DFT results

r2SCAN+rVV10 predicts that In2 Pt2 Sc1 (Pmmn) has an energy of formation of -0.87 eV/atom.
r2SCAN+rVV10 gives Hg2NpO4 (C2/c) a density of 9.69 g/cm³, an energy above competing phases of 45 meV/atom and a cohesive energy of 4.34 eV/atom.
PBEsol ΔSCF, scaled to measurement predicts that YSeBr (Pmmn) has an estimated energy of Ce³⁺'s lowest 4f-5d absorption of 3.20 eV.
DFT-r2SCAN gives Hf3 Ni4 Si4 (Immm) a mean energy of a set of vacancies of 2.05 eV.
DFT-r2SCAN predicts that a (102) slab of Cu1 Ni2 Ti1 (Pmmn) (no spin) has a surface energy of 2.35 J/m2.
DFT-r2SCAN predicts that spinel Co<sub>3</sub>Se<sub>4</sub> (remark: the magnetic order is undecided) has a largest atomic moment of 2.04 μB and a magnetisation of 0.00 T.
DFT-PBEsol gives HgTi3N2 (P63/mmc) a bulk modulus of 188 GPa.
the study of a defect in HSE06 (with r2SCAN+rVV10's lattice and size correction) gives Ge on Sb's site in BiSbSe3 (Pnma) a defect's donor level by HSE06, below the conduction-band bottom of 0.80 eV, a defect's acceptor level by HSE06, above the valence-band top of 0.63 eV and a defect's deepest level by HSE06, from the nearer band edge of 0.63 eV.